DFT results

Task: estimate the DFT (PBEsol) result for SnSi2Ge3 (Cmc21).
Answer: formation energy from the elements 0.04 eV atom⁻¹

Task: estimate the PET-OMat-S (machine-learned potential) result for Al4P3As (Amm2).
Answer: formation energy from the elements -0.59 eV atom⁻¹

Task: estimate the DFT (PBEsol) result for Heusler ScCu2In.
Answer: formation energy from the elements -0.37 eV atom⁻¹

Task: estimate the MACE-MPA-0 (machine-learned potential) result for HgZrS3 (R-3c).
Answer: formation energy from the elements -0.82 eV atom⁻¹

Task: estimate the WC result for FePtSi2 (P21) (remark: doubtful: it includes the strain energy of another functional's geometry).
Answer: formation energy from the elements -0.46 eV atom⁻¹

Task: estimate the PBE+D3(BJ) result for a 2D sheet of HfZrSe2Te2 (P2/m) (1-layer).
Answer: formation energy from the elements -0.96 eV atom⁻¹

Task: estimate the DFT (PBE) result for KAlGeO4 (P63).
Answer: formation energy from the elements -2.28 eV atom⁻¹

Task: estimate the DFT (PBEsol) result for AgCu (R-3m).
Answer: formation energy from the elements 0.12 eV atom⁻¹

Task: estimate the PET-OMat-S (machine-learned potential) result for TiWMo2Al12 (P-1).
Answer: formation energy from the elements -0.29 eV atom⁻¹

Q: What does DFT (PBE) give for wurtzite MgO (P63mc) (remark: doubtful: it includes the strain energy of another functional's geometry)?
A: The formation energy from the elements is -2.45 eV atom⁻¹.
Experiment gives MgO (periclase, Fm-3m) a formation enthalpy of -3.1188 eV/atom.

Task: estimate the PBE+D3(BJ) result for TiBrCl3 (P1).
Answer: formation energy from the elements -1.59 eV atom⁻¹

Task: estimate the DFT (PBEsol) result for TiSnSi2O8 (P3m1).
Answer: formation energy from the elements -2.50 eV atom⁻¹

Task: estimate the r²SCAN+D3(BJ) result for ZrTe5 (Cmcm).
Answer: formation energy from the elements -0.57 eV atom⁻¹

Task: estimate the DFT (PBEsol) result for post-perovskite sodium magnesium trifluoride.
Answer: formation energy from the elements -3.23 eV atom⁻¹
Experiment gives NaMgF3 (Pnma) a formation enthalpy of -1716 kJ/mol (298 K).

Task: estimate the DFT (PBE) result for Si5GeC2Sn2 (Imm2) (remark: doubtful: it includes the strain energy of another functional's geometry).
Answer: formation energy from the elements 0.50 eV atom⁻¹

Q: What does r²SCAN+D3(BJ) give for a 2D sheet of CdSiS3 (P3m1) (1-layer) (remark: doubtful: it includes the strain energy of another functional's geometry)?
A: The formation energy from the elements is -0.36 eV atom⁻¹.